Computed values

formula; space group; system; method; remark; top zone-centre optical mode [cm⁻¹]; experimental value
Mg2GeSnO6; R3; -; rigid-ion Morse (force field); without LO-TO splitting; 805; -
CoAuZn2; P4/mmm; -; PET-OMat-S (machine-learned potential); without LO-TO splitting; 216; -
B1 NaBr; -; -; AM05; without LO-TO splitting; 125; NaBr (Fm-3m): highest zone-centre phonon 135 cm⁻¹ (film, far-infrared transmission)
CsRb3Cl2Br2; I4/mmm; -; PBE; without LO-TO splitting; 109; -
HfW2S3Se3; -; two-dimensional crystal, biaxially strained in plane by +0.5%; SevenNet-0 (machine-learned potential); without LO-TO splitting; 360; -
NbSiC2; P63mc; -; MACE-MPA-0 (machine-learned potential); without LO-TO splitting; 561; -
In3NPAs; P3m1; -; PET-OMAD-S (machine-learned potential); without LO-TO splitting; 482; -
WZ AlAs; -; shear strain of +3% between the [0001] and [11-20] directions; PBEsol; without LO-TO splitting; 357; unstrained AlAs (zinc blende, F-43m): highest zone-centre phonon 363 cm⁻¹ (Raman)